| crystal | symmetry | case | functional | remark | result | measured |
|---|---|---|---|---|---|---|
| CuAu-ordered Ga2PAs | P-4m2 | - | DFT-PBE | - | stiffness matrix element C33 112.1 GPa; stiffness matrix element C44 57.29 GPa; Poisson's ratio (Voigt–Reuss–Hill average) 0.227; Vickers hardness (empirical model) 6.933 GPa; polycrystalline P-wave velocity 5.325 km/s; speed of sound (shear waves, polycrystal) 3.166 km/s | - |
| ScInO3 | R32 | - | RPBE | - | stiffness matrix element C33 205.2 GPa; stiffness matrix element C44 60.25 GPa; Poisson's ratio (Voigt–Reuss–Hill average) 0.314; polycrystalline P-wave velocity 6.601 km/s; speed of sound (shear waves, polycrystal) 3.438 km/s; elastic-constant Debye temperature TD 486.5 K | - |
| ordered Ge0.5Si0.5S2 | P-4m2 | - | DFT (LDA) | - | stiffness matrix element C33 33.39 GPa; stiffness matrix element C44 11.43 GPa; Poisson's ratio (Voigt–Reuss–Hill average) 0.281 | - |
| NaBiO3 | R3c | - | DFT-r2SCAN | - | stiffness matrix element C33 160.2 GPa; stiffness matrix element C44 75.24 GPa; Poisson's ratio (Voigt–Reuss–Hill average) 0.255; polycrystalline P-wave velocity 5.229 km/s; speed of sound (shear waves, polycrystal) 2.998 km/s; elastic-constant Debye temperature TD 419.9 K | - |
| trigonal Te | - | - | r2SCAN+rVV10 | - | stiffness matrix element C33 71.89 GPa; stiffness matrix element C44 32.53 GPa; Poisson's ratio (Voigt–Reuss–Hill average) 0.224; polycrystalline P-wave velocity 2.706 km/s; speed of sound (shear waves, polycrystal) 1.613 km/s; elastic-constant Debye temperature TD 163.6 K | C33 72.2 GPa (single crystal, 295 K, sound velocity), C44 31.8 GPa (single crystal), Poisson's ratio 0.33 (hexagonal), longitudinal speed of sound 2610 m/s, transverse speed of sound 1.41 km/s (polycrystal, 98% dense, ultrasonic pulse-echo), Debye temperature 153 K (trigonal) |
| CuAu-ordered In0.5Ga0.5P | - | - | DFT-PBEsol | - | stiffness matrix element C33 113.3 GPa; stiffness matrix element C44 52.48 GPa; Poisson's ratio (Voigt–Reuss–Hill average) 0.270; Vickers hardness (empirical model) 6.114 GPa; polycrystalline P-wave velocity 5.332 km/s; speed of sound (shear waves, polycrystal) 2.993 km/s | - |
| MgZnO2 | P3m1 | - | DFT-PBEsol | - | stiffness matrix element C33 169.5 GPa; stiffness matrix element C44 43.11 GPa; Poisson's ratio (Voigt–Reuss–Hill average) 0.352; polycrystalline P-wave velocity 6.635 km/s; speed of sound (shear waves, polycrystal) 3.167 km/s; elastic-constant Debye temperature TD 465.4 K | - |
| TiSiC2 | P6_3mc | - | DFT-PBEsol | - | stiffness matrix element C33 243.7 GPa; stiffness matrix element C44 54.45 GPa; direction-averaged hole mass mh (harmonic mean) 0.694 mₑ | - |
| ordered In0.5Al0.5P0.5As0.5 | P3m1 | - | PBE+D3 | - | stiffness matrix element C33 140.0 GPa; stiffness matrix element C44 27.28 GPa; Poisson's ratio (Voigt–Reuss–Hill average) 0.280; Vickers hardness (empirical model) 5.065 GPa; polycrystalline P-wave velocity 5.121 km/s; speed of sound (shear waves, polycrystal) 2.830 km/s | - |
| wurtzite AlSb | P6_3mc | - | AM05 | - | stiffness matrix element C33 110.5 GPa; stiffness matrix element C44 23.97 GPa; Poisson's ratio (Voigt–Reuss–Hill average) 0.266; Vickers hardness (empirical model) 4.442 GPa; polycrystalline P-wave velocity 4.709 km/s; speed of sound (shear waves, polycrystal) 2.659 km/s | AlSb (F-43m): Poisson's ratio 0.26 (polycrystal, 298 K), Knoop hardness 4 GPa, longitudinal speed of sound 4.91 km/s, transverse speed of sound 2.84 km/s |
| rhombohedral CsGeBr3 | R3m | - | PBEsol+D3 | doubtful: this method may have relaxed the cell to another structure than the given one | stiffness matrix element C33 49.34 GPa; stiffness matrix element C44 23.33 GPa; Poisson's ratio (Voigt–Reuss–Hill average) 0.261; polycrystalline P-wave velocity 3.509 km/s; speed of sound (shear waves, polycrystal) 1.996 km/s; elastic-constant Debye temperature TD 206.9 K | - |
| ordered Al0.5Ga0.5CuO2 | P-3m1 | - | DFT-PBEsol | - | stiffness matrix element C33 538.9 GPa; stiffness matrix element C44 33.44 GPa; Poisson's ratio (Voigt–Reuss–Hill average) 0.321; polycrystalline P-wave velocity 6.844 km/s; speed of sound (shear waves, polycrystal) 3.512 km/s; elastic-constant Debye temperature TD 535.9 K | - |
| hexagonal Li3P | - | - | DFT-PBEsol | - | stiffness matrix element C33 105.4 GPa; stiffness matrix element C44 24.93 GPa | - |
| ordered Cd0.5Zn0.5Te | P3m1 | - | DFT-PBEsol | - | stiffness matrix element C33 86.81 GPa; stiffness matrix element C44 14.63 GPa | - |
| Cd3MgZn2O6 | P31m | - | DFT-PBEsol | - | stiffness matrix element C33 195.6 GPa; stiffness matrix element C44 20.56 GPa; Poisson's ratio (Voigt–Reuss–Hill average) 0.394; polycrystalline P-wave velocity 5.015 km/s; speed of sound (shear waves, polycrystal) 2.095 km/s; elastic-constant Debye temperature TD 293.8 K | - |
| KLuSn2O6 | P4/mmm | - | DFT-PBEsol | - | stiffness matrix element C33 330.9 GPa; stiffness matrix element C44 72.94 GPa | - |
| ScGaN2 | P3m1 | - | DFT-PBE | - | stiffness matrix element C33 197.2 GPa; stiffness matrix element C44 52.58 GPa | - |
| PbAs2Se2Te2 | R-3m | - | rVV10 | - | stiffness matrix element C33 47.23 GPa; stiffness matrix element C44 26.85 GPa; Poisson's ratio (Voigt–Reuss–Hill average) 0.252 | - |
| GaAl2As2P | P3m1 | - | DFT-r2SCAN | - | stiffness matrix element C33 161.4 GPa; stiffness matrix element C44 42.48 GPa; Poisson's ratio (Voigt–Reuss–Hill average) 0.248; Vickers hardness (empirical model) 7.267 GPa; polycrystalline P-wave velocity 6.129 km/s; speed of sound (shear waves, polycrystal) 3.547 km/s | - |
| In2GaP3 | I-4m2 | - | DFT-PBEsol | - | stiffness matrix element C33 105.9 GPa; stiffness matrix element C44 48.05 GPa; Poisson's ratio (Voigt–Reuss–Hill average) 0.279; Vickers hardness (empirical model) 5.592 GPa; polycrystalline P-wave velocity 5.120 km/s; speed of sound (shear waves, polycrystal) 2.834 km/s | - |
| 1T-PtS2 | - | on the lattice of PtSe2 | PBE+D3(BJ) | - | stiffness matrix element C33 8.04 GPa; stiffness matrix element C44 22.23 GPa | - |
| BiSbSe2Te | R3m | - | DFT (LDA) | - | stiffness matrix element C33 60.76 GPa; stiffness matrix element C44 39.62 GPa; Poisson's ratio (Voigt–Reuss–Hill average) 0.247 | - |
| Cd2SSe | P3m1 | on the lattice of Hg2SSe | DFT-PBEsol | - | stiffness matrix element C33 82.34 GPa; stiffness matrix element C44 14.33 GPa; Poisson's ratio (Voigt–Reuss–Hill average) 0.347; polycrystalline P-wave velocity 3.738 km/s; speed of sound (shear waves, polycrystal) 1.809 km/s; elastic-constant Debye temperature TD 201.1 K | - |
| CrB2 | P6_3/mmc | on the lattice of WB2 | DFT-PBEsol | - | stiffness matrix element C33 333.9 GPa; stiffness matrix element C44 132.8 GPa; Poisson's ratio (Voigt–Reuss–Hill average) 0.088; polycrystalline P-wave velocity 8.777 km/s; speed of sound (shear waves, polycrystal) 5.899 km/s; elastic-constant Debye temperature TD 920.2 K | unstrained CrB2 (P6/mmm): Poisson's ratio 0.206 (single crystal, 300 K, rectangular parallelepiped resonance), Debye temperature 545 K (calorimetric, low-temperature specific heat) |
| TaTi3S8 | P-3m1 | - | GFN1-xTB (tight binding) | doubtful: it relaxed to a cell whose proportions differ from the given one's by over 8% | stiffness matrix element C33 83.37 GPa; stiffness matrix element C44 6.31 GPa | - |
| rutile RuO2 | - | - | DFT-PBE | - | stiffness matrix element C33 527.0 GPa; stiffness matrix element C44 112.8 GPa | - |
| ordered Ga0.5Al0.5P | P3m1 | - | DFT (LDA) | - | stiffness matrix element C33 187.7 GPa; stiffness matrix element C44 39.00 GPa; Poisson's ratio (Voigt–Reuss–Hill average) 0.274; Vickers hardness (empirical model) 7.324 GPa; polycrystalline P-wave velocity 6.895 km/s; speed of sound (shear waves, polycrystal) 3.846 km/s | - |
| BeSeO4 | I-4 | - | DFT-r2SCAN | - | stiffness matrix element C33 78.34 GPa; stiffness matrix element C44 33.06 GPa; Poisson's ratio (Voigt–Reuss–Hill average) 0.164; polycrystalline P-wave velocity 4.703 km/s; speed of sound (shear waves, polycrystal) 2.982 km/s; elastic-constant Debye temperature TD 416.8 K | - |
| wurtzite GaN | - | - | DFT-PBEsol | - | stiffness matrix element C33 381.8 GPa; stiffness matrix element C44 91.07 GPa; Poisson's ratio (Voigt–Reuss–Hill average) 0.266; Vickers hardness (empirical model) 16.14 GPa; polycrystalline P-wave velocity 7.405 km/s; speed of sound (shear waves, polycrystal) 4.182 km/s | C33 400 GPa (298 K), C44 105 GPa (298 K), Poisson's ratio 0.183 (298 K), microindentation hardness 12 GPa (300 K), longitudinal speed of sound 7.8 km/s (from the single-crystal elastic constants), transverse speed of sound 4.444 km/s (single crystal, average of measured single-crystal elastic constants) |
| 1T-PtTe2 | - | - | optB88-vdW | - | stiffness matrix element C33 39.79 GPa; stiffness matrix element C44 23.43 GPa; Poisson's ratio (Voigt–Reuss–Hill average) 0.256; polycrystalline P-wave velocity 3.049 km/s; speed of sound (shear waves, polycrystal) 1.746 km/s; elastic-constant Debye temperature TD 192.5 K | - |
| ordered Cs0.5Li0.5NbO3 | P4/mmm | - | DFT-PBEsol | - | stiffness matrix element C33 387.2 GPa; stiffness matrix element C44 77.70 GPa; Poisson's ratio (Voigt–Reuss–Hill average) 0.269; polycrystalline P-wave velocity 7.707 km/s; speed of sound (shear waves, polycrystal) 4.335 km/s; elastic-constant Debye temperature TD 611.9 K | - |
| HfTe2 | P6_3mc | - | PBE+D3(BJ) | - | stiffness matrix element C33 47.91 GPa; stiffness matrix element C44 12.85 GPa; Poisson's ratio (Voigt–Reuss–Hill average) 0.231 | - |